crystal  symmetry  system  method  theoretical electronic band gap [eV]  experimental value
CuAu-ordered InGaP2  P-4m2  (001) biaxial strain, ε = +3%  GW (G0W0 from PBEsol)  1.41  unstrained InGaP2 (phase not stated): band gap = 1.86 eV (lattice-matched to GaAs; varies with ordering)
RbKBr2  P4/mmm  -  GGA-PBEsol  4.23  -
zinc-blende GaAs  -  -  HSE06  1.40  band gap = 1.42 eV (298 K, direct)
Rb2O6IBr  R3m  -  rSCAN  3.45  -
ScInN2  R3m  +2.25% uniaxial strain along [11-20]  HSEsol  2.15  -
La2O2Te  I4/mmm  (001) biaxial strain, ε = +4.5%  HSE06@PBE  2.94  -
BaCd2P2  P-3m1  -  r2SCANh  1.71  band gap = 1.46 eV (powder, photoluminescence)
HfZrC2  P4/mmm  superlattice period 1 + 1  GGA-PBEsol  0.00  -